Calculated properties

1. TaSiC$_{2}$ (space group P3m1, no. 156), Ga$_{Si}$ defect (site 1 of 2), site fraction 1/8: r2SCAN+D3(BJ)-ATM density of states within about 0.4 eV of the Fermi level 0.178 states/eV per atom
2. MnBi (space group P6$_{3}$/mmc, no. 194), Sb$_{Bi}$ defect, with 25% antimony: WC (remark: doubtful) density of states within about 0.4 eV of the Fermi level 0.796 states/eV per atom, spin polarisation near the Fermi level -26.04 %
3. NiPtF$_{6}$ (space group R$\bar{3}$, no. 148), V$_{Ni}^{0}$ defect, 32-atom supercell: DFT-LDA mean outward shift of the defect site's first shell of neighbours 0.061 Å, largest shift of a host atom 0.068 Å
4. RbMnTe2 (space group I-4m2): PET-OMat-S (machine-learned potential) formation energy -0.5 eV/atom
5. beta-TaNO (space group P21/c), (001) surface, 10.3 Å film: GGA-PBE electron affinity 5.1 eV
6. ScInO$_{3}$ (0001) surface (space group R$\bar{3}$, no. 148), 19.4 Å thin film: GGA-PBEsol (remark: doubtful: it includes the strain energy of another functional's geometry) surface energy 1.2 J/m2
7. layered hexagonal AlN (10$\bar{1}$0) surface, 8.6 Å thin film: r²SCAN ionization energy 4.9 eV; vs measured: AlN (P63mc): ionisation energy 9.5 eV (air-exposed epitaxial film, unchanged after sputter and anneal, synchrotron ARUPS)
8. Ge$_{2}$Sb$_{2}$Te$_{5}$ (space group Cm, no. 8): GGA-PBE (remark: doubtful: it includes the strain energy of another functional's geometry) formation energy 0.0 eV/atom; vs measured: Ge2Sb2Te5 (layered tetradymite-like, P-3m1): formation enthalpy -96.16 kJ/mol (298 K, silver-saturated, extrapolated from 455-505 K, EMF of galvanic cells)
9. BaSrNiWO$_{6}$ (space group F$\bar{4}$3m, no. 216): r²SCAN highest zone-centre vibration of the computed cell 831.8 cm⁻¹, largest spin moment on one atom 1.696 μB
10. Cu$_{3}$Se$_{2}$ (space group Cmm2, no. 35): r²SCAN density of states within about 0.4 eV of the Fermi level 0.470 states/eV per atom
11. WCrSi4 (space group Cmmm), (100) surface, 6.7 Å film: GGA-PBE (remark: doubtful) work function 4.3 eV
12. InGaS2, sheet: DFT-LDA (remark: doubtful) electron affinity 4.6 eV
13. CrMnSb$_{2}$ (space group Pnnm, no. 58), Fe$_{Mn}$ defect, site fraction 1/8: optB88-vdW density of states within about 0.4 eV of the Fermi level 0.686 states/eV per atom, spin polarisation near the Fermi level -2.81 %, net spin moment of the cell 48.81 μB, largest spin moment on one atom 3.362 μB
14. antiperovskite MgCNi$_{3}$: GGA-PBEsol lattice constant a 3.773 Å; vs measured: a = 3.812 Å (powder)
15. rock-salt BaO (0 0 1) surface, 11.2 Å thin film: PET-MAD-S 1.6 (machine-learned potential) surface energy 0.4 J/m2
16. ordered Sc$_{0.8}$Al$_{0.1}$Ga$_{0.1}$N (space group R$\bar{3}$m, no. 166): AM05 (remark: doubtful: it includes the strain energy of another functional's geometry) energy of mixing from Sc4GaN5 and Sc4AlN5 in the R-3m structure 0.709 meV/atom
17. Si2CGe (space group P63mc): optB88-vdW calculated band gap 0.0 eV
18. KGeI3 (space group R3m): rSCAN calculated band gap 1.3 eV
19. Cu$_{2}$In$_{2}$HfSnO$_{8}$ (space group Imm2, no. 44): DFT-LDA volume 12 Å³/atom
20. TiSiC2 (space group R3m), (11-20) surface, 9.6 Å film: WC (remark: doubtful: it includes the strain energy of another functional's geometry) surface energy 2.1 J/m2
21. In$_{3}$GaAl$_{2}$P$_{6}$ (space group P3m1, no. 156): GGA-PBEsol lattice constant a 4.005 Å, lattice constant c 19.70 Å
22. B2 CoAl (1 1 0) surface (space group Pm$\bar{3}$m, no. 221), 18.1 Å thin film: PW91 (remark: doubtful: it includes the strain energy of another functional's geometry) surface energy 2.1 J/m2
23. SrPd$_{2}$As$_{2}$ (1 0 0) surface (space group P4/nmm, no. 129), 9.0 Å thin film: GGA-PBE density of states within about 0.2 eV of the Fermi level 0.545 states/eV per atom
24. ordered In$_{0.5}$AlGa$_{0.5}$O$_{3}$ (space group R3, no. 146): HSE06@PBE calculated band gap 4.5 eV
25. NbWS$_{2}$Se$_{2}$ (space group P$\bar{6}$m2, no. 187), P$_{S}$ defect, site fraction 1/8: rev-vdW-DF2 density of states within about 0.4 eV of the Fermi level 0.495 states/eV per atom
26. ordered LiTa$_{0.5}$Nb$_{0.5}$S$_{3}$ (space group R3, no. 146): DFT-LDA (remark: doubtful: it includes the strain energy of another functional's geometry) formation energy -1.2 eV/atom
27. PbCdTe$_{2}$ (space group R$\bar{3}$m, no. 166), Cd$_{Pb}^{0}$ defect, 28-atom supercell: GGA-PBEsol (remark: doubtful) density of states within about 0.4 eV of the Fermi level 0.145 states/eV per atom
28. ZnAl$_{2}$S$_{4}$ (space group R3m, no. 160): MACE-MPA-0+D3(BJ) (machine-learned potential) volume 19 Å³/atom; vs measured: ZnAl2S4 (Fd-3m): volume 17.88 Å³/atom (diffraction)
29. CdZnCl2Br2 (space group Cm), sheet, 1 layer: DFT-LDA mean electron effective mass 0.36 m_e
30. ScCd3 (space group P63/mmc), (0001) surface, 4.8 Å film: rev-vdW-DF2 work function 4.2 eV
31. lonsdaleite Si: GGA-PBEsol volume 20 Å³/atom; vs measured: Si (Fd-3m): volume 20.02 Å³/atom (298 K, diffraction)
32. ordered Hf$_{0.5}$Zr$_{2.5}$N$_{2}$ (space group Pm, no. 6): PET-MAD-S 1.6 (machine-learned potential) volume 15 Å³/atom